Simulation summary

Within PBEsol, As2 In5 P1 Sb2 (I-4m2, #119) is found to have a formation energy per atom of -0.12 eV/atom.
Within BEEF-vdW, Ge1 Si1 Sn2 (I2_12_12_1, #24) (remark: doubtful: it includes the strain energy of another functional's geometry) is found to have a formation energy per atom of 0.12 eV/atom.
Cd_Al (site 1 of 3) in Al6 Cu1 Pt1 (Pmmm, #47) (1 in 24) was studied in TM (remark: doubtful: the cell isn't fully relaxed), where its energy of substitution equals 0.78 eV.
W_Ti (site 5 of 5) in Hf2 N8 Ti5 Zr1 (R3m, #160) (20% W) was studied in WC, where its DOS near E_F (about ±0.4 eV) equals 0.402 states/eV per atom.
Cs substituting for Rb in RbK2TeH (P4/mmm) (25% Cs) was studied in HSE06, where its calculated largest energy gap near the Fermi level equals 3.357 eV and its calculated occupied-unoccupied gap equals 3.357 eV.
A slab model of the (0001) surface of Co9 Nb2 Ta1 (about 12 Å thick (on the ordered crystal's own axes), with Ir for the outermost Co) was studied in PBEsol, where its calculated bandgap energy equals 0.00 eV.
Within HSE12s, Ni_Cu (site 1 of 4) in Au2 Cu4 Pd1 Sn5 (P3m1, #156) (1 in 12) is found to have a DOS near E_F (about ±0.4 eV) of 0.331 states/eV per atom.
Within HSE06, a (11-20)-oriented surface of Ca1 Cu2 Ga2 Sc1 (P-3m1, #164) (8.6 Å film) is found to have a calculated bandgap energy of 0.00 eV.
Within r2SCAN+D4, V_Na (q = 0) (4-fold site) in weberite (Na2MgAlF7) (44-atom cell) is found to have a net magnetic moment of the simulation cell (spin only) of 1 μ_B and a highest spin moment of any atom of 0.099 μ_B.
Within TM, hexagonal Mn3Sn (P63/mmc) is found to have a DOS near E_F (about ±0.4 eV) of 0.911 states/eV per atom, a spin polarization near E_F of -38.42 % and a highest spin moment of any atom of 3.396 μ_B. When Mn3Sn (P63/mmc) is measured, the ordered moment is 3 μB (hexagonal, AB-stacked breathing kagome, for Mn, neutron diffraction).
Within HSE06, Al4 Mg1 Pd5 (P4/mmm, #123) is found to have a calculated bandgap energy of 0.00 eV.
Within r2SCAN+SOC, a neutral Ge interstitial in Ge10SiC (Cm) (36-atom cell) (remark: doubtful: the average over energy may be far from the value at the Fermi level itself, and can even change the other way) is found to have a DOS near E_F (about ±0.4 eV) of 0.058 states/eV per atom.
Within optPBE-vdW, a (100)-oriented surface of Cu1 Gd2 O4 (I4/mmm, #139) (7.7 Å film) is found to have a DOS near E_F (about ±0.2 eV) of 0.384 states/eV per atom, a spin polarization near E_F of 12.13 % and a highest spin moment of any atom of 6.757 μ_B.
Sb3 Te1 Y4 (Cmmm, #65) was studied in PET-OMat-S (machine-learned potential), where its formation energy per atom equals -1.25 eV/atom.
A (11-20)-oriented surface of Fe1 O6 Ru1 Sr1 (P312, #149) (10.1 Å film) was studied in PBEsol (remark: doubtful: the cell isn't fully relaxed), where its E_vac − E_VBM equals 5.51 eV.
A sheet of Sn2O3 (R-3) (2 layers) was studied in HSE06, where its E_vac − E_VBM equals 5.84 eV.